Simulation summary

In the lab, SrAu5 (P6/mmm) shows a volume of 21.10 Å³/atom (diffraction). According to GGA-PBEsol, the Sr-Au compound SrAu₅ (space group P6/mmm) (remark: doubtful: the k-mesh, or the interpolation on it, may be too coarse) has a V/N of 21 Å^3/atom. According to EAM (force field), the Fe-Co-Ni compound FeCoNi (space group P3m1) has a V/N of 11 Å^3/atom. According to PBE+D3(BJ), Sn2Pt2S7Se (space group Cm) has a V/N of 21 Å^3/atom. According to GGA-PBE, Ta₄Nb₂CN₅ (space group Pm) has a V/N of 12 Å^3/atom. Experimentally, K3AuO (Pm-3m) has a volume of 28.78 Å³/atom (diffraction). According to MACE-MPA-0 (machine-learned potential), inverse perovskite potassium auride oxide has a V/N of 29 Å^3/atom. At the PBE+D3(BJ) level, K2Zn2O3 (space group P21/c) shows a V/N of 15 Å^3/atom. When PdTe2 (P-3m1) is measured, the volume is 23.90 Å³/atom (113 K, diffraction). According to GGA-PBEsol, PdTe2 (space group P-3m1) has a V/N of 24 Å^3/atom. At the rev-vdW-DF2 level, Ge₂SbBiSe₅ (space group P3m1) shows a V/N of 26 Å^3/atom. Measurements on Hf (P63/mmc) find a volume of 22.35 Å³/atom (diffraction). At the GGA-PBE level, hcp Hf (space group P63/mmc) shows a V/N of 22 Å^3/atom. At the PET-OMat-S+D3(BJ) (machine-learned potential) level, HfZrSn2Se8 (space group C2) shows a V/N of 30 Å^3/atom. At the r²SCAN+rVV10 level, Cd₂Al₃CrS₈ (cadmium aluminum chromium sulfide) (space group R3̄m) shows a V/N of 19 Å^3/atom. At the PET-OMat-S (machine-learned potential) level, Cs3RbGa4S8 (space group C2) shows a V/N of 32 Å^3/atom. According to RPBE+D3, InGaAl₂Se₆ (indium gallium aluminum selenide) (space group P1) has a V/N of 26 Å^3/atom. In the lab, AuAl2 (Fm-3m) shows a volume of 18.00 Å³/atom (diffraction). At the LDA level, purple plague (AuAl₂) shows a V/N of 18 Å^3/atom. At the LDA level, the Li-Mg-Ag compound LiMg₂Ag₃ (space group P3̄m1) shows a V/N of 16 Å^3/atom. According to GGA-PBEsol, the Ti-Ag compound TiAg₃ (space group Pm3̄m) has a V/N of 17 Å^3/atom.